With DFT (PBEsol), we obtain for AuSr2P (R3m) a lowest Γ-point phonon frequency excluding acoustic modes (imaginary reported as negative) of 60.58 cm-1.
Calculations on HgBeS2 (Cm) with PET-OMat-S (machine-learned potential) yield an atomic volume of 19.7 Å^3/atom.
With PET-OMAD-S+D3(BJ) (machine-learned potential), we obtain for BSeCl (Amm2) (under uniaxial strain of +1% in the [010] direction) (remark: doubtful: it relaxed to a cell whose proportions differ from the given one's by over 8%) an atomic volume of 22.6 Å^3/atom.
Calculations on SnZrHf (I4mm) (with the lattice vectors of HfNbSn) with r2SCAN meta-GGA yield an ab-plane ρ × λ of 41.34 10⁻¹⁶ Ω m² and a ρ × λ parallel to the c axis of 19.90 10⁻¹⁶ Ω m².
Calculations on TlNiCoMn (F-43m) with LDA+SOC yield a magnetic moment per atom of 1.22 μB per atom.
Calculations on Ag2BaGe2 (I4/mmm) with r2SCAN meta-GGA yield an atomic volume of 23.0 Å^3/atom. When it is measured, the volume is 22.42 Å³/atom (diffraction).
Calculations on LaK2RbBr6 (R3) with HSE06+BSE (remark: doubtful) yield an E_b (lowest direct exciton) of 2.024 eV, an excitation energy of the lowest-lying bright excitonic state of 3.902 eV and a n(589 nm) with excitonic effects of 1.789.
With DFT (PBEsol), we obtain for GeSi3C3Sn (Cm) a formation energy from the elements of 0.28 eV atom⁻¹.
With DFT-LDA, we obtain for AlGa3Ca (I4mm) (external pressure of 8 GPa) an electronic density of states near the Fermi level (within about 0.2 eV) of 0.177 states/eV per atom.
Calculations on CuSc2O (R3m) with r2SCAN+rVV10 yield an electronic density of states near the Fermi level (within about 0.2 eV) of 0.667 states/eV per atom and a mean Fermi speed of 2.343 10⁵ m/s.
With DFT (PBEsol), we obtain for BeCsBrCl2 (Cc) (under uniaxial strain of -2.4% in the [100] direction) a strain energy per atom of 1.004 meV/atom and a tension-positive uniaxial stress of -0.446 GPa.
With PET-OMAD-S (machine-learned potential), we obtain for Al3PBi2 (P3m1) an atomic volume of 27.6 Å^3/atom.
Calculations on WMo2 (Fmmm) with r2SCAN meta-GGA yield an atomic volume of 15.8 Å^3/atom.
Calculations on CoMo (Pmma) with r2SCAN meta-GGA yield an atomic volume of 12.6 Å^3/atom.
Calculations on Ga3P2As (Pmm2) with r2SCAN50 yield a calculated E_gap of 4.12 eV.
With HSE06 hybrid DFT, we obtain for InAuRa2O4 (P4/mmm) (biaxially strained by +1.5% in the (110) plane) an ε_zz (z normal to the (110) plane) of -0.986 %.
With HSE06 hybrid DFT, we obtain for In2Ag2Se3S (C2) a ΔH_mix relative to AgInSe2 (I-42d) and AgInS2 (I-42d) of 2.263 meV/atom.
Calculations on bcc tungsten with r2SCAN meta-GGA yield an atomic volume of 15.9 Å^3/atom. As measured, it has a volume of 15.85 Å³/atom (diffraction).
Calculations on AlLa (I4/mmm) with PET-OMAD-S (machine-learned potential) yield an atomic volume of 25.3 Å^3/atom.
Calculations on AlNa3AsP (C2/m) with PET-OMAD-S+D3(BJ) (machine-learned potential) (remark: doubtful: it relaxed to a cell whose proportions differ from the given one's by over 8%) yield a bulk modulus K of 28 GPa.
Calculations on TiHfS2Se2 (C2/m) with rVV10 (remark: without LO-TO splitting) yield a highest phonon wavenumber at q = 0 (without LO–TO splitting) of 310 cm-1.
Calculations on AlGaHgSeTe3 (P1) with HSE06 hybrid DFT (remark: without LO-TO splitting) yield a highest phonon wavenumber at q = 0 (without LO–TO splitting) of 345 cm-1.
Calculations on PbBaF4 (P4/mmm) with DFT (PBEsol) yield an atomic volume of 18.2 Å^3/atom.
Calculations on NiAu5 (P4/mmm) (with the lattice vectors of Pt5Ni) with AM05 yield an electronic density of states near the Fermi level (within about 0.2 eV) of 0.418 states/eV per atom.